DFT results

According to PET-OMAD-S (machine-learned potential), the (010) face of InGa2Al2As5 (#8) (6.2 Å thick) has a surface energy of 0.7 J/m2.
At the MACE-MPA-0 (machine-learned potential) level, NbAl2Ga (#119) shows a volume of 15 Å³/atom.
According to GGA-PBEsol, the (010) face of TiMo2 (#11) (11.0 Å thick) has a surface energy of 2.7 J/m2.
According to LDA, a neutral Mg vacancy in MgO2 (Pa-3) (24-atom cell) has a calculated widest gap near the Fermi level of 3.587 eV and a calculated gap between filled and empty levels of 0.000 eV. In the lab, MgO2 (Pa-3) shows an optical gap of 4.41 eV (nanostructure, UV-Vis absorption).